According to GFN1-xTB (tight binding), ordered Hf0.25Ti0.75O2 (space group No. 10) (ε_biax = +1.2% in the (001) plane) has a volume of 9.9 Å³ per atom.
According to PET-OMat-S (machine-learned potential), FeNiP (space group No. 6) (ε_biax = +2% in the (010) plane) has an energy relative to the unstrained cell of 7.814 meV/atom and a mean in-plane stress, positive in tension of 5.292 GPa.
At the Vashishta (force field) level, wurtzite InP (-1.6% [1-100] uniaxial strain) (remark: without LO-TO splitting) shows a top optical phonon of 360 cm⁻¹. In the lab, unstrained InP (zinc blende, F-43m) shows a highest zone-centre phonon of 305 cm⁻¹ (single crystal, 300 K, Raman scattering).
At the rigid-ion Morse (force field) level, LiNbO3-type NiTiO3 (ε_biax = -2% in the (0001) plane) shows an energy relative to the unstrained cell of 10.72 meV/atom and a mean in-plane stress, positive in tension of -8.652 GPa.
At the SevenNet-0 (machine-learned potential) level, ScNbO4 (space group No. 65) shows a volume of 12.3 Å³ per atom.
At the WC level, a sheet of Ge2SSe shows a lowest optical phonon at the zone centre (negative if imaginary) of 74.86 cm⁻¹.
At the PW91 level, ReO3-type ScF3 (remark: doubtful) shows a mean electron mass of 1.61 electron masses.
At the PET-OMAD-S (machine-learned potential) level, BaAl2ZrO6 (space group R32) (at 4 GPa) (remark: without LO-TO splitting) shows a top optical phonon of 765 cm⁻¹.
According to SCAN, ZnTe (space group No. 216) (+2.25% (001) biaxial strain, out-of-plane dimension fixed) has an energy relative to the unstrained cell of 8.955 meV/atom and a mean in-plane stress, positive in tension of 2.312 GPa.
At the DFT-HSE06 level, TiSi3O8 (space group No. 156) shows a calculated smallest direct gap of 6.205 eV.
At the DFT-PBE level, LiMgPdCd (space group F-43m) shows a lowest optical phonon at the zone centre (negative if imaginary) of 126.5 cm⁻¹.
According to DFT (LDA), SbNbP2Br2 (space group No. 187) has an energy of formation of -0.19 eV per atom.
At the rev-vdW-DF2 level, PbGeS2 (space group Pmc21) (-1.5% uniaxial strain along [100], other dimensions held) shows a mean distance to the nearest neighbour of 2.503 Å, a shortest distance from S to its first shell of neighbours of 2.358 Å and a longest distance from S to its first shell of neighbours of 2.490 Å.
According to rev-vdW-DF2, ordered AlTe0.5Se0.5 (space group No. 186) has a lowest optical phonon at the zone centre (negative if imaginary) of 19.00 cm⁻¹.
At the DFT (LDA) level, PbHfO3 (space group No. 8) shows a mean electron mass of 1.39 electron masses.
At the DFT (LDA) level, Ba3Sn2 (space group No. 96) (-0.5% [001] uniaxial strain) (remark: doubtful: the k-points may have missed a band edge, or a crossing of bands) shows a mean electron mass of 1.07 electron masses.